First-principles data

tetragonal InCuHgSiS4 [#82] | r²SCAN | E_f -0.39 eV/atom
rhombohedral sodium strontium tin iodide Na2SrSnI6 [#146] | DFT-LDA (remark: doubtful: it includes the strain energy of another functional's geometry) | E_f -1.44 eV/atom
monoclinic Au2HgSiS3Se [#8] | HSE | E_f -0.27 eV/atom
monoclinic Y4Te3S4 [#12] | DFT-LDA (remark: doubtful: it includes the strain energy of another functional's geometry) | E_f -1.81 eV/atom
cubic Ti-Ir-Bi compound TiIrBi [#216] | DFT-LDA | E_f -0.44 eV/atom
orthorhombic Ti-Ta-Ru-Al compound TiTaRuAl [#47] | r2SCAN+SOC | E_f -0.41 eV/atom
monoclinic ordered In0.25Al0.5Ga0.25As0.5Sb0.5 [#6] | PET-OMAD-S (machine-learned potential) | E_f -0.20 eV/atom
hexagonal barium monosulfide [#194] | MS-PBEl | E_f -2.15 eV/atom [lab value: BaS (Fm-3m): formation enthalpy = -460 kJ/mol, or -2.384 eV/atom (298 K, tabulated standard enthalpy)]
hexagonal ordered TiCuIn0.5Ga0.5 [#187] | GGA-PBEsol | E_f -0.23 eV/atom
tetragonal Ag-Cu-Ga compound Ag4Cu2Ga [#139] | HSE (remark: doubtful: it includes the strain energy of another functional's geometry) | E_f 0.08 eV/atom
tetragonal Y-Au-In compound YAu2In2 [#139] | GGA-PBEsol | E_f -0.52 eV/atom
tetragonal ordered In0.25Ga0.25Al0.5Sb [#115] | r2SCAN+D4 | E_f -0.21 eV/atom
BaCa2As2 [P-3m1] | PET-OMAD-S (machine-learned potential) | E_f -1.17 eV/atom
cubic perovskite BaSiO3 [Pm-3m] | RPA@r2SCAN | E_f -2.80 eV/atom [lab value: BaSiO3 (amorphous): formation enthalpy = -3.26 eV/atom (298 K, glassy)]
tetragonal Hf-Rh-Ga compound HfRh6Ga [#123] | GGA-PBEsol | E_f -0.51 eV/atom
tetragonal Mo-Mn compound MoMn4 [#87] | GGA-PBEsol | E_f 0.12 eV/atom